MgHfN2 (I4_1/amd, no. 141) | hybrid DFT (HSE06) | enthalpy of formation: -1.54 eV per atom
Hg2O (Cm, no. 8) | r2SCAN+D4 | enthalpy of formation: -0.24 eV per atom
PbNb2O6 (Pbcn) | DFT (PBEsol) | cell volume per atom: 13.5 Å3/atom [experiment: PbNb2O6 (R3m): volume 13.62 Å³/atom (diffraction)]
InGaAlSb3 (Imm2, no. 44) | r2SCAN+rVV10 | a-axis lattice thermal conductivity at 300 K (r2SCAN, phonon BTE): 16.78 W/mK | lattice contribution to the thermal conductivity along b at 300 K (Boltzmann transport, r2SCAN meta-GGA): 17.10 W/mK | phonon thermal conductivity along the c axis at 300 K from r2SCAN Boltzmann transport calculations: 10.39 W/mK | mean free path above which phonons carry half of the heat at 300 K (Boltzmann transport, r²SCAN): 243.9 nm | directionally averaged lattice thermal conductivity κ_l at 300 K for a monoisotopic composition (Peierls–Boltzmann equation, r2SCAN): 14.90 W/mK | relative weight of four-phonon processes in the scattering of heat-conducting phonons at 300 K (r2SCAN Boltzmann transport): 18.2 %
ordered Ta1.5Nb1.5Sn (Pmm2, no. 25) | DFT (r2SCAN) | enthalpy of formation: -0.16 eV per atom
La3SnO (Pm-3m, no. 221) | r2SCAN+rVV10 | mass per unit volume: 7.17 g/cm^3 | decomposition energy ΔE_d (compound minus competing phases): -13 meV atom⁻¹ | cohesive energy: 5.52 eV per atom | electronic DOS g(E_F): 0.89 per eV per atom
TlPaO3 (Pm-3m, no. 221) | hybrid DFT (HSE06) | cell volume per atom: 16.6 Å3/atom
SrNiH3 (P6_3/mmc, no. 194) | DFT (r2SCAN) | minimum plasma energy over polarizations: 2.36 eV | second-highest principal plasma energy divided by the highest: 0.58 | solar absorption efficiency of a flat surface: 60 % | visible light transmission (VLT) at 10 nm film thickness: 60 % | −ε_1/ε_2 at 633 nm: 0.00 | reflectivity R(λ = 633 nm): 21 %
Be2VN3 (Cmc2_1, no. 36) | DFT (r2SCAN) | magnetization M: 0.00 μ_B/atom
CaPb4Se5 (I4/mmm, no. 139), temperature: 600, bands: hse06, carriers: holes, doping: 19 | strained cells' stresses (r2SCAN+rVV10) | input longitudinal modulus for the AMSET calculation: 94 GPa
HgTe2 (P3_221, no. 154) | r2SCAN+rVV10 | enthalpy of formation: -0.08 eV per atom
SrAl4O7 (C2/c, no. 15) | a learned potential, Reuss's bound at 300 K, on a structure that the potential relaxed and DFT didn't | bulk modulus in the Reuss approximation at 300 K computed with a machine-learned force field: 113.7 GPa
CsInO (P3_121, no. 152) | r2SCAN+rVV10 | magnetization M: 0.00 μ_B/atom
Te7S2 (100) (C2, no. 5) | r2SCAN+rVV10 | surface energy: 0.21 J/m^2
BiBO3 (R-3c, no. 167) | r2SCAN+rVV10 | mass per unit volume: 6.89 g/cm^3 | decomposition energy ΔE_d (compound minus competing phases): 33 meV atom⁻¹ | cohesive energy: 5.49 eV per atom
YTh3Si8 (P-4m2, no. 115) | DFT (PBEsol) | incompressibility: 111 GPa
SnGeS2 (P21/c), temperature: 600, bands: hse06, carriers: electrons, doping: 19 | AMSET without the carriers' screening of phonons (r2SCAN's bands fitted to HSE06's, with spin-orbit coupling) | n-type Seebeck coefficient S (10¹⁹ cm⁻³, 600 K, AMSET): -365 μV K⁻¹ | AMSET power factor at 600 K and optimal electron doping: 27.1 μW/(cm K²) | (S²σ)_max along the best-performing axis (n-type, T = 600 K, AMSET): 55.3 μW/(cm K²) | AMSET peak σS² along the most favourable axis divided by σS² along the least favourable axis at equal n-type doping and 600 K: 4.4 | peak dimensionless figure of merit for electron carriers at 600 K with an assumed phonon thermal conductivity κ_ph: 0.79
anti-ThCr2Si2-type La2BiO2 | DFT (r2SCAN) | energy width ΔE of the transparent range above the lowest plasmon resonance: 0.62 eV | width of the energy window where the principal components of Re ε differ in sign: 1.66 eV | CIELAB chroma: 29 | L*: 45 | a* value: 27 | b*: -11
patrónite (VS4) | DFT (r2SCAN) | maximum atomic magnetic moment μ_max: 0.97 μ_B | J_s: 0.00 T | magnetic energy difference ΔE = E_other − E_FM (lowest-energy other order): -123 meV per magnetic atom
Ti4VC5 (C2/m, no. 12) | linear response in r2SCAN | λ: 0.40
Sc2Mg2O (Fd-3m), (111) surface | r2SCAN+rVV10 | surface energy: 1.04 J/m^2
ordered Mg0.8Cd0.2S (Cmc2_1, no. 36) | r2SCAN, Reuss's bound at 300 K | bulk modulus in the Reuss approximation at T = 300 K from the r2SCAN meta-GGA: 58.3 GPa
K2NaTeSe2Cl (102) (Amm2, no. 38) | r2SCAN+rVV10 (remark: may be polar) | surface energy: 0.31 J/m^2
Ta4Pd5Sn5 (I-4, no. 82) | DFT (r2SCAN) | computed band gap E_g: 0.73 eV
TaSbO4 (C2/c, no. 15) | DFT (r2SCAN) | cell volume per atom: 13.2 Å3/atom [experiment: TaSbO4 (Pnna): volume 13.37 Å³/atom (diffraction)]
Cs6Rb2Pd (Fm-3m, no. 225) | r2SCAN+rVV10 | cell volume per atom: 90.5 Å3/atom
full-Heusler Ru2VGa, spin-orbit: if heavy | isotropic Eliashberg theory in r2SCAN | T_c from the isotropic Eliashberg equations using r2SCAN with any SOC correction applied: 0.0 K
Sc12C5S7 (P2/m), (10-1) surface | DFT (r2SCAN) | surface energy: 0.92 J/m^2
CsCuHfTe3 (011) (Cmcm, no. 63) | r2SCAN+rVV10 | work function Φ: 4.23 eV
MgCd2Te3 (Cc, no. 9) | hybrid DFT (HSE06) | computed direct band gap: 2.15 eV
Mn2Ni3Sb2 (Immm, no. 71) | DFT (r2SCAN) | magnetization M: 0.00 μ_B/atom
MgBe3Se4 (P-43m, no. 215) | DFT (r2SCAN) | rigidity modulus: 38 GPa | tensile modulus: 96 GPa